DFT results

HSE06 predicts that P-AuBr has a calculated direct band gap of 2.53 eV.

r2SCAN gives InLuZn (P-62m) an atomic volume of 21.0 Å^3/atom.

r2SCAN predicts that CsSe2Sm (R-3m) (remark: 4f levels left out) has a calculated band gap Eg of 2.17 eV.

r2SCAN predicts that Ga3Ni2PtZr3 (P-62m) has a modulus of elasticity in shear of 78 GPa and an E-modulus of 202 GPa.

r2SCAN predicts that Cr3S6Sb (R3) has a net spin moment of 0.90 μ_B/atom.

RPBE gives Tb2NiSb4 (P-4m2) (compare: elements) (remark: 4f levels left out) a volume calculated with the RPBE functional of 25.95 Å^3/atom and an energy of formation E_f at the RPBE level of -0.723 eV/atom.

r2SCAN gives CsRbTaSbO6 (C2/m) an atomic volume of 17.1 Å^3/atom.

r2SCAN gives Co2CrO6 (P-31m) (remark: the magnetic order is undecided) a net spin moment of 0.00 μ_B/atom.

PBE gives AlLiSn (P63mc) a ρ of 3.89 g/cm^3, a decomposition energy (negative if stable) of 46 meV per atom, an E_coh per atom of 2.91 eV/atom and a D(EF) of 0.08 per eV per atom.

PBEsol gives Ca2WPN5 (P2) a ρ of 4.56 g/cm^3.

HSE06 gives CeN2Sr (Pmmm) a calculated band gap Eg of 0.98 eV.

Measurements on AlGd2Ge2 (C2/c) find a volume of 21.62 Å³/atom (diffraction). r2SCAN predicts that AlGd2Ge2 (Immm) has an atomic volume of 21.8 Å^3/atom.